| Compound | Space group | Case | Method | Remark | Volume [Å³ per atom] | experiment |
|---|---|---|---|---|---|---|
| monoclinic Ga2S3 | - | - | GGA-PBE | - | 22.7 | volume 21.34 Å³/atom (294 K, diffraction) |
| PdNiP | P-62m | - | PET-OMat-S (machine-learned potential) | - | 12.7 | - |
| AgCrMnO4 | Cmcm | - | PBE+U | - | 12.9 | - |
| ZrMoN2 | P3m1 | - | GGA-PBEsol | - | 10.9 | - |
| WHfS4 | P-3m1, #164 | - | r2SCAN+D3(BJ) | - | 19.9 | - |
| AlN | F-43m, #216 | +1.5% uniaxial strain along [111] | GGA-PBE | - | 10.8 | unstrained AlN (P63mc): volume 10.43 Å³/atom (diffraction) |
| SiGe | Cc | - | PET-OMAD-S (machine-learned potential) | - | 21.2 | - |
| InN | - | - | r2SCAN+D3(BJ) | - | 15.4 | volume 15.39 Å³/atom (diffraction) |
| BaSb2 | P21/m | +2.4% uniaxial strain along [001] | PET-MAD-S 1.6 (machine-learned potential) | doubtful: it relaxed to a cell whose proportions differ from the given one's by over 8% | 36.6 | - |
| ordered Cd0.2Mg0.8O | I-4m2, #119 | -0.8% biaxial strain in the (001) plane | r²SCAN | - | 12.6 | - |
| SrHgPBr | Pmm2, #25 | +2% uniaxial strain along [001] | PET-OMAD-S+D3(BJ) (machine-learned potential) | - | 27.3 | - |
| B2 FeRh | Pm-3m | - | r²SCAN | - | 13.4 | volume 13.41 Å³/atom (diffraction) |
| Gd2O3 | P-4m2, #115 | - | rigid-ion Morse (force field) | - | 17.7 | Gd2O3 (Ia-3): volume 15.70 Å³/atom (diffraction) |
| CuSe | F-43m | - | GGA-PBE | - | 21.0 | CuSe (P63/mmc): volume 19.31 Å³/atom (diffraction) |
| Be2ZnCdO4 | Pm | -1% uniaxial strain along [100] | GGA-PBEsol | - | 9.7 | - |
| InAl2BP4 | P3m1, #156 | -0.75% uniaxial strain along [0001] | GFN1-xTB (tight binding) | - | 20.2 | - |
| ordered Sn0.2Si0.8C | I-4, #82 | - | GFN1-xTB (tight binding) | - | 11.6 | - |
| WOs2Al | Fm-3m | - | r²SCAN | - | 14.3 | - |
| Pb5S3Te2 | I4/mmm | - | GGA-PBE | - | 30.6 | - |
| low cristobalite (SiO2) | - | - | BKS (force field) | - | 13.2 | volume 14.36 Å³/atom (301 K, diffraction) |
| MoRu3 | Imm2 | -0.75% uniaxial strain along [001] | PET-OMat-S (machine-learned potential) | - | 14.2 | - |
| MgZnSSe | P3m1, #156 | - | GGA-PBEsol | - | 22.5 | - |
| TiWAl2 | Pmmm, #47 | - | GGA-PBEsol | - | 15.3 | - |
| ordered Hg0.8Zn0.2S | I-4m2, #119 | - | PET-MAD-S 1.6 (machine-learned potential) | - | 24.7 | - |